Simulation summary

rhombohedral CaLuSSe (R3m) by BLYP => calculated electronic band gap 0.0 eV
BaSrPtGa (R3m), at 2 GPa by PET-MAD-S 1.6 (machine-learned potential) => frequency of the lowest Γ-point optical mode (negative values denote imaginary frequencies) 60.37 1/cm
orthorhombic CsSrBr₃ (cesium strontium bromide) (Pnma) by PET-OMat-S (machine-learned potential) => mean atomic volume 41 Å3/atom
cubic AlCo₂Mn (Fm3̄m), under biaxial strain of +1.2% in the (111) plane by r²SCAN => net spin moment 1.0 μ_B/atom [lab value: unstrained AlCo2Mn (Fm-3m): saturation moment per atom = 0.99 μB (polycrystal, 5 K, SQUID magnetometry)]
cubic Al₂NY₆ (Fm3̄m) by optB88-vdW => average DOS within approximately ±0.2 eV of the Fermi level 0.741 states/eV per atom
orthorhombic Au₂Na₄PSb (Amm2) by PET-OMat-S (machine-learned potential) => frequency of the lowest Γ-point optical mode (negative values denote imaginary frequencies) 34.90 1/cm
cubic AlCl₆Cs₂Li (Fm3̄m), under 1 GPa pressure by HSE12s => calculated direct gap E_g,dir 5.630 eV
monoclinic Cd₂K₂SnTe₄ (C2/m) by PBEsol => electron band mass 0.26 m0
monoclinic Ga₃InSb₄ (Pm) by MACE-MPA-0+D3(BJ) (machine-learned potential) => formation enthalpy -0.1 eV/atom
orthorhombic AlAs₃Ga₃P (Pmm2) by PBEsol => mean atomic volume 22 Å3/atom
trigonal MoSSe₃Ti (P3m1), under biaxial strain of +0.8% in the (0001) plane by HSE06+D3(BJ) => calculated electronic band gap 0.0 eV
Cd3Zn2S3Se2 (R3m) by r2SCAN+D3(BJ)-ATM => one-third of the trace of the high-frequency dielectric tensor 5.880, long-wavelength refractive index n_∞ averaged over polarisation directions 2.425
hexagonal RbS₂Y (P6₃/mmc) by WC => mean atomic volume 27 Å3/atom [lab value: RbS2Y (R-3m): volume = 26.95 Å³/atom (302 K, diffraction)]
tetragonal CN₂Nb₂Ti (I4mm) by PET-OMAD-S (machine-learned potential) => formation enthalpy -1.3 eV/atom
monoclinic CsH₅K₄ (C2/m) by r²SCAN => formation enthalpy -0.3 eV/atom
epsilon-titanium monoxide, under biaxial strain of -1.6% in the (101̄0) plane by PET-MAD-S 1.6 (machine-learned potential) (remark: without LO-TO splitting) => highest Γ-point phonon frequency 607 1/cm
monoclinic Al₃As₂Ga₄N₅ (Cm) by PBEsol => mean atomic volume 13 Å3/atom
Mo4Ir3Pt (Cmm2) by r2SCAN+SOC => average DOS within approximately ±0.2 eV of the Fermi level 0.557 states/eV per atom
monoclinic AsGa₃InSb₃ (Pm) by PET-MAD-S 1.6 (machine-learned potential) => K_0 49 GPa
rhombohedral S₂SeTeZn₄ (R3m) by r²SCAN (remark: doubtful: it includes the strain energy of another functional's geometry) => formation enthalpy -0.5 eV/atom
CuAlS2 (P63/mmc), +1.2% uniaxial strain along [11-20] by GAM => mean atomic volume 19 Å3/atom [lab value: unstrained CuAlS2 (I-42d): volume = 18.57 Å³/atom (diffraction)]
rhombohedral CdS₅Zn₄ (R3m), under +3.6% shear between [0001] and [112̄0] by HSE06 => average nearest-neighbor distance ⟨d_NN⟩ 2.363 Å, minimum first-shell coordination distance d_min of Zn 2.343 Å, longest Zn bond length in the first coordination shell 2.383 Å
orthorhombic CaCuLaNi (Amm2), -3% uniaxial deformation along [001] by PBEsol => calculated electronic band gap 0.0 eV
trigonal CdI₆Pb₂ (P3̄1m) by r2SCAN+D3(BJ) => m_h* (harmonic average over directions) 0.708 m0